Simulation summary

1. Y-substituted polar orthorhombic HfO<sub>2</sub> with Y on 12.5% of cation sites and 3.12% of the O sites vacant to compensate it, (001) film, 0% biaxial strain, one Hf<sub>28</sub>Y<sub>4</sub>O<sub>62</sub> SQS: DFT (LDA) (remark: not checked against measurements) cell length a 5.188 Å, b 5.016 Å, lattice constant c 5.062 Å
2. Sr-Sn co-doped h-BN-like AlN (4.17% Sr, 4.17% Sn of cation sites), constrained to be planar, zero stress, one Al<sub>44</sub>Sr<sub>2</sub>Sn<sub>2</sub>N<sub>48</sub> special quasirandom structure (SQS): DFT (r2SCAN) (remark: not checked against measurements) cell length a 3.345 Å, lattice constant c 4.262 Å
3. anatase TiO<sub>2</sub>:Al,V (1 Al and 1 V at Ti sites, 16-formula-unit cell), stress-free P1 structure, lowest-energy arrangement identified, parent anatase axes, a ≤ b: DFT (LDA) (remark: not checked against measurements) a-axis length 3.726 Å, lattice constant b 3.738 Å, lattice parameter c 9.405 Å, V<sub>cell</sub>/Z 32.75 Å3, max(abs(α − 90°), abs(β − 90°), abs(γ − 90°)) 0.2 degrees
4. lanthanum-doped wurtzite Al<sub>0.67</sub>Sc<sub>0.33</sub>N (16.7% of cation sites), (0001) film, -1% biaxial strain, one Al<sub>24</sub>Sc<sub>16</sub>La<sub>8</sub>N<sub>48</sub> SQS: DFT (LDA) (remark: not checked against measurements) cell length a 3.358 Å, lattice constant c 5.143 Å
5. wurtzite AlN with Y on 25% of the cation sites, stress-free, one quasi-random Al36Y12N48 cell: r2SCAN+rVV10 (remark: not checked against measurements) cell length a 3.283 Å, lattice constant c 5.119 Å
6. Nd-substituted polar orthorhombic Hf<sub>0.5</sub>Zr<sub>0.5</sub>O<sub>2</sub> with Nd on 12.5% of cation sites and 3.12% of the O sites vacant to compensate it, zero stress, one Hf<sub>14</sub>Zr<sub>14</sub>Nd<sub>4</sub>O<sub>62</sub> special quasirandom structure (SQS): DFT (r2SCAN) (remark: not checked against measurements) cell length a 5.304 Å, b 5.112 Å, lattice constant c 5.168 Å
7. Hf-doped layered hexagonal Al<sub>0.67</sub>Sc<sub>0.33</sub>N with charge-compensating cation vacancies (Hf on 12.5%, vacancies on 4.17% of cation sites), layers held flat, zero stress, one Al<sub>24</sub>Sc<sub>16</sub>Hf<sub>6</sub>N<sub>48</sub> special quasirandom structure (SQS): DFT (PBEsol) (remark: not checked against measurements) cell length a 3.494 Å, lattice constant c 4.350 Å
8. B-Y co-doped h-BN-like AlN (12.5% B, 12.5% Y of cation sites), constrained to be planar, zero stress, one Al<sub>36</sub>B<sub>6</sub>Y<sub>6</sub>N<sub>48</sub> special quasirandom structure (SQS): DFT (r2SCAN) (remark: not checked against measurements) cell length a 3.373 Å, lattice constant c 4.296 Å
9. fcc rhodium: DFT (PBEsol) cell length a 3.7803 Å; vs lab value: a = 3.803 Å (fcc, 298 K)
10. strontium-doped wurtzite Zn<sub>0.67</sub>Mg<sub>0.33</sub>O (8.33% of cation sites), zero stress, one Zn<sub>28</sub>Mg<sub>16</sub>Sr<sub>4</sub>O<sub>48</sub> special quasirandom structure (SQS): DFT (PBEsol) (remark: not checked against measurements) cell length a 3.308 Å, lattice constant c 5.214 Å
11. zinc-doped wurtzite BeO (8.33% of cation sites), zero stress, one Be<sub>44</sub>Zn<sub>4</sub>O<sub>48</sub> special quasirandom structure (SQS): DFT (r2SCAN) (remark: not checked against measurements) cell length a 2.740 Å, lattice constant c 4.442 Å
12. w-Ga<sub>0.500</sub>Sc<sub>0.500</sub>N with a 180° domain wall on (21-30), IDB* structure, kink-kink separation 2.5 cells, kink-mediated wall motion using the existing kinks, one random occupation of 216 sites: r2SCAN+rVV10 unit-cell edge a of a single domain 3.388 Å, cell length c (monodomain) 5.078 Å
13. lanthanum-doped wurtzite GaN (16.7% of cation sites), (0001) film, +1% biaxial strain, one Ga<sub>40</sub>La<sub>8</sub>N<sub>48</sub> SQS: DFT (LDA) (remark: not checked against measurements) cell length a 3.318 Å, lattice constant c 5.243 Å
14. AuMg<sub>3</sub> in P-3c1: DFT (r2SCAN) cell length a 8.059 Å, lattice parameter c 8.486 Å; vs lab value: a = 8.072, c = 8.488 Å (diffraction)
15. Pca2_1 ZrO<sub>2</sub>:Ge (6.25% of cation sites) with the dopants placed in successive adjacent cation planes perpendicular to the polar phase's c axis, Zr<sub>30</sub>Ge<sub>2</sub>O<sub>64</sub> periodic cell, no epitaxial constraint, relaxed lattice: DFT (r2SCAN) (remark: not checked against measurements) cell length a 5.316 Å, b 5.063 Å, lattice constant c 5.080 Å
16. niobium in Im-3m: RPBE cell length a 3.3295 Å; vs lab value: a = 3.3 Å (293 K, X-ray diffraction)